Computed values

Q: What does PBEsol give for MnIrB2P2 [P1]?
A: The longest distance from Ir to its first shell of neighbours is 2.186 Å.

Task: estimate the MS2 result for a two-dimensional (2D) nanosheet of W<sub>2</sub>S<sub>3</sub>Se (in-plane strain: +4%, biaxial) (remark: doubtful).
Answer: ionization energy 5.67 eV

Q: What does HSE06@PBE give for orthorhombic SnSiO<sub>4</sub> [C222<sub>1</sub>, No. 20] (-2% (001) biaxial strain)?
A: The calculated band gap is 4.82 eV.

Q: What does PBE give for orthorhombic MgAl<sub>2</sub>HfO<sub>6</sub> [Pmma, No. 51] (Pmma-type order, 33% pairs of dissimilar atoms)?
A: The energy relative to the Imm2 order is 32.67 meV/atom.

Q: What does PET-OMAD-S (machine-learned potential) give for tetragonal TaNbO<sub>5</sub> [I4mm, No. 107] (at a pressure of 6 GPa)?
A: The volume is 18.1 Å³ per atom.

Q: What does PET-OMat-S (machine-learned potential) give for orthorhombic FeNiB [Ima2, No. 46] (+1.2% (001) biaxial strain)?
A: The energy relative to the unstrained cell is 2.572 meV/atom and the mean in-plane stress, positive in tension is 3.821 GPa.

Q: What does r2SCAN give for orthorhombic NiVAs<sub>2</sub> [Pmn2<sub>1</sub>, No. 31] (under uniaxial strain of +1.6% in the [100] direction)?
A: The magnetic moment is 0.27 μB per atom.

Task: estimate the r2SCAN result for post-perovskite calcium iridate (at a pressure of 16 GPa) (remark: doubtful).
Answer: magnetic moment 0.20 μB per atom
Measurements on CaIrO3 (Cmcm) at ambient pressure find a saturation moment per atom of 0.008 μB (polycrystal, 5 K, SQUID magnetometry).